Computed values

[GW (G0W0@PBE)] potassium antimonide (K3Sb) (P6_3/mmc): calculated lowest direct bandgap = 0.831 eV [lab value: band gap 1.1 eV (hexagonal, Na3As type, n-type)]
[LDA] zincblende magnesium selenide: calculated lowest direct bandgap = 2.400 eV [lab value: band gap 4.05 eV (zinc blende, 300 K)]
[M06-SX] silver arsenate (Ag3AsO4) (P-43n): calculated lowest direct bandgap = 1.685 eV [lab value: band gap 1.55 eV (powder, diffuse reflectance)]
[r²SCAN] B2NP (I-42d), ε_biax = -1.2% in the (001) plane: calculated lowest direct bandgap = 2.862 eV